{"compound": "Ti5Mn4Ru", "space_group": "P4/mmm", "method": "DFT (r2SCAN)", "Curie temperature [K]": 823, "TMF [K]": 1070, "TCW [K]": 1070, "magnon bandwidth [meV]": 475}
{"compound": "GaIrHf", "space_group": "P-62m", "method": "DFT (r2SCAN)", "Curie temperature [K]": 37}
{"compound": "Cs2VBr5", "space_group": "I4mm", "method": "r²SCAN+U+rVV10", "Curie temperature [K]": 1.8, "TMF [K]": 2.8, "TCW [K]": 2.8, "magnon bandwidth [meV]": 2.0}
{"compound": "Ni2In-type EuH2", "method": "r²SCAN+U", "Curie temperature [K]": 64, "TMF [K]": 87, "TCW [K]": 87, "magnon bandwidth [meV]": 13, "experimental value": "EuH2 (PbCl2 type, Pnma): Curie temperature = 18 K; EuH2 (Pnma): Curie-Weiss temperature = 25 K (polycrystal, inverse susceptibility)"}
{"compound": "IrCdCl6", "space_group": "C2", "method": "DFT (r2SCAN)", "Curie temperature [K]": 106, "TMF [K]": 152, "TCW [K]": 152, "spin-wave stiffness [meV Å²]": 356, "exchange stiffness constant [pJ/m]": 0.73}
{"compound": "BaCo4Sb12", "space_group": "Im-3", "method": "DFT (r2SCAN)", "Curie temperature [K]": 244, "TMF [K]": 272, "TCW [K]": 272, "magnon bandwidth [meV]": 369}
{"compound": "Mg7CuO8", "space_group": "P4/mmm", "method": "DFT (r2SCAN)", "Curie temperature [K]": 81, "TMF [K]": 358, "magnon bandwidth [meV]": 571}
{"compound": "IrO2", "space_group": "Pa-3", "method": "DFT (r2SCAN)", "Curie temperature [K]": 112, "spin-wave stiffness [meV Å²]": 80, "exchange stiffness constant [pJ/m]": 0.70}
{"compound": "Zn6MgLa5", "space_group": "Immm", "method": "DFT (r2SCAN)", "Curie temperature [K]": 21, "TCW [K]": 27}
{"compound": "GaFe2Zr2", "space_group": "P4/mbm", "method": "DFT (r2SCAN)", "Curie temperature [K]": 582}
{"compound": "Fe4Hf3P4", "space_group": "Immm", "method": "DFT (r2SCAN)", "Curie temperature [K]": 285, "TMF [K]": 670, "TCW [K]": 670, "magnon bandwidth [meV]": 304}
{"compound": "Bi2PtTi4", "space_group": "I4/mcm", "method": "DFT (r2SCAN)", "Curie temperature [K]": 233, "TMF [K]": 402, "TCW [K]": 402, "spin-wave stiffness [meV Å²]": 153, "exchange stiffness constant [pJ/m]": 1.7}
{"compound": "Y5Si2Bi", "space_group": "I4/mcm", "method": "DFT (r2SCAN)", "Curie temperature [K]": 154}
{"compound": "ZnCoCaP", "space_group": "P4/nmm", "method": "DFT (r2SCAN)", "Curie temperature [K]": 117, "spin-wave stiffness [meV Å²]": 576, "exchange stiffness constant [pJ/m]": 1.5}
{"compound": "Sr3ScV2O9", "space_group": "P-3m1", "method": "DFT (r2SCAN)", "Curie temperature [K]": 234}
{"compound": "Mn3Zr3Ge2Si", "space_group": "P-62m", "method": "DFT (r2SCAN)", "Curie temperature [K]": 553, "TMF [K]": 792, "TCW [K]": 792, "magnon bandwidth [meV]": 287, "spin-wave stiffness [meV Å²]": 628, "exchange stiffness constant [pJ/m]": 14}
{"compound": "CoZr4Ge", "space_group": "P4/mcc", "method": "DFT (r2SCAN)", "Curie temperature [K]": 32, "TMF [K]": 35, "TCW [K]": 35, "magnon bandwidth [meV]": 71}
{"compound": "CuCo2Sc5", "space_group": "I4/mcm", "method": "DFT (r2SCAN)", "Curie temperature [K]": 52, "TMF [K]": 67, "TCW [K]": 67, "magnon bandwidth [meV]": 110}
{"compound": "Ba3EuBr4F4", "space_group": "P4mm", "method": "r²SCAN+U", "Curie temperature [K]": 0.064, "TMF [K]": 0.24, "TCW [K]": 0.24, "magnon bandwidth [meV]": 0.058}
{"compound": "Ba2YCrO6", "space_group": "Fm-3m", "method": "r²SCAN+U", "Curie temperature [K]": 66, "TMF [K]": 86, "TCW [K]": 86, "magnon bandwidth [meV]": 63, "spin-wave stiffness [meV Å²]": 231, "exchange stiffness constant [pJ/m]": 0.67}
{"compound": "Bi2WY6", "space_group": "P-62m", "method": "DFT (r2SCAN)", "Curie temperature [K]": 85, "TMF [K]": 107, "TCW [K]": 107, "magnon bandwidth [meV]": 168}
{"compound": "Y4SnSb2", "space_group": "I-42d", "method": "DFT (r2SCAN)", "Curie temperature [K]": 333}
{"compound": "Cu3Se2", "space_group": "P-421m", "method": "DFT (r2SCAN)", "Curie temperature [K]": 34, "TMF [K]": 50, "TCW [K]": 49, "spin-wave stiffness [meV Å²]": 137, "exchange stiffness constant [pJ/m]": 0.26}
{"compound": "Ga3Fe2Ti3", "space_group": "P-62m", "method": "DFT (r2SCAN)", "Curie temperature [K]": 505, "TMF [K]": 733, "TCW [K]": 733, "magnon bandwidth [meV]": 330}
{"compound": "Cr2Se3", "space_group": "R-3c", "method": "DFT (r2SCAN)", "Curie temperature [K]": 346, "TMF [K]": 441, "TCW [K]": 441, "magnon bandwidth [meV]": 115, "spin-wave stiffness [meV Å²]": 202, "exchange stiffness constant [pJ/m]": 4.9, "experimental value": "Cr2Se3 (R-3): Curie-Weiss temperature = -158.6 K (from the magnetic susceptibility, on a polycrystal); Cr2Se3 (phase not stated): Curie temperature = 200 K (monolayer, film, MBE-grown, weak ferromagnetism, approximate)"}
{"compound": "EuTlCl3", "space_group": "Cmcm", "method": "r²SCAN+U", "Curie temperature [K]": 1.2, "TMF [K]": 3.3, "TCW [K]": 3.3, "magnon bandwidth [meV]": 0.48, "spin-wave stiffness [meV Å²]": 0.32, "exchange stiffness constant [pJ/m]": 0.01}
{"compound": "Cs3LiHg2F9", "space_group": "P-3m1", "method": "DFT (r2SCAN)", "Curie temperature [K]": 105}
{"compound": "IrY6Si2", "space_group": "P-62m", "method": "DFT (r2SCAN)", "Curie temperature [K]": 125, "TMF [K]": 159, "TCW [K]": 159, "magnon bandwidth [meV]": 248}
{"compound": "Fe2WV", "space_group": "P4/mmm", "method": "DFT (r2SCAN)", "Curie temperature [K]": 834, "spin-wave stiffness [meV Å²]": 913, "exchange stiffness constant [pJ/m]": 22}
{"compound": "PtMgSr2O6", "space_group": "R-3", "method": "DFT (r2SCAN)", "Curie temperature [K]": 104}
{"compound": "Ni3Co2Ti4", "space_group": "C2/m", "method": "DFT (r2SCAN)", "Curie temperature [K]": 241, "TMF [K]": 291, "TCW [K]": 291, "magnon bandwidth [meV]": 207}
{"compound": "GaSc6Sb2", "space_group": "P-62m", "method": "DFT (r2SCAN)", "Curie temperature [K]": 536, "spin-wave stiffness [meV Å²]": 514, "exchange stiffness constant [pJ/m]": 5.9}